First-principles data

formula & space group & method & average volume per atom [Å³ per atom] & observed \\
\hline
Sc2Hf3N4 & P-3m1 & DFT-PBEsol & 12.5 & - \\
Sr2RuH6 & Fm-3m, no. 225 & DFT-PBEsol & 11.8 & volume = 12.19 Å³/atom (diffraction) \\
ZrSnS2Se2 & C2/m, no. 12 & r2SCAN+D3(BJ) & 24.8 & - \\
Co2Ag2Cu & C2/m & DFT-PBEsol & 13.3 & - \\
thortveitite-type In2Si2O7 & - & DFT-PBEsol & 12.1 & volume = 11.89 Å³/atom (300 K, diffraction) \\
MgAl2Te4 & Ama2, no. 40 & DFT-PBEsol & 31.9 & - \\
ordered Zn0.4Cd0.6S0.2Te0.8 & P1, no. 1 & PET-MAD-S 1.6 (machine-learned potential) & 30.3 & - \\
Mg2Pd5Ag3Au2 & Cm, no. 8 & SevenNet-l3i5 (machine-learned potential) & 16.7 & - \\